Calculated properties

AuInS₂ (P4₂/m) was studied in DFT-PBEsol (remark: without LO-TO splitting), where its highest zone-center phonon equals 341 cm-1.
IrNi₂Ag (R3̄m) was studied in PET-OMat-S (machine-learned potential) (remark: without LO-TO splitting), where its highest zone-center phonon equals 241 cm-1.
Measurements on Sb (R-3m) find a highest zone-centre phonon of 150 cm⁻¹ (at room temperature, by Raman spectroscopy, on crystalline antimony of 99.999% purity). Within HSE12s, rhombohedral Sb ((101̄0) biaxial strain, ε = +1.5%) (remark: without LO-TO splitting) is found to have a highest zone-center phonon of 169 cm-1.
Within DFT-r2SCAN, Sc2Pd2CuAu (Amm2) (on the lattice of Sc2Pd2AgAu) (remark: without LO-TO splitting) is found to have a highest zone-center phonon of 233 cm-1.
Within r2SCAN+D3(BJ), ScHBrI (R3m) (remark: without LO-TO splitting) is found to have a highest zone-center phonon of 929 cm-1.
ordered GaP₀.₂As₀.₈ (I4̄m2) was studied in DFT-r2SCAN (remark: without LO-TO splitting), where its highest zone-center phonon equals 357 cm-1.
Within DFT-PBEsol, SrRhSn (P4/nmm) (+2% uniaxial strain along [110]) (remark: without LO-TO splitting) is found to have a highest zone-center phonon of 190 cm-1.
Within DFT-r2SCAN, Na2In2SiGe3O12 (P1) (remark: without LO-TO splitting) is found to have a highest zone-center phonon of 998 cm-1.
Measurements on unstrained BN (hexagonal, AA' stacking, P63/mmc) find a highest zone-centre phonon of 1367 cm⁻¹ (infrared spectroscopy). w-BN (P63mc) (+0.75% shear strain between [11-20] and [1-100]) was studied in DFT-HSE06 (remark: without LO-TO splitting), where its highest zone-center phonon equals 1156 cm-1.
ordered Mg₀.₁₂₅Zn₀.₈₇₅S₀.₇₅Se₀.₂₅ (P3m1) was studied in DFT-PBEsol (remark: without LO-TO splitting), where its highest zone-center phonon equals 395 cm-1.
Ta₄Cr₃ (P6/mmm) was studied in HISS+SOC (remark: without LO-TO splitting), where its highest zone-center phonon equals 325 cm-1.
Within DFT-r2SCAN, TaNi6Sn (P4/mmm) (on the lattice of TaPt6Sn) (remark: without LO-TO splitting) is found to have a highest zone-center phonon of 166 cm-1.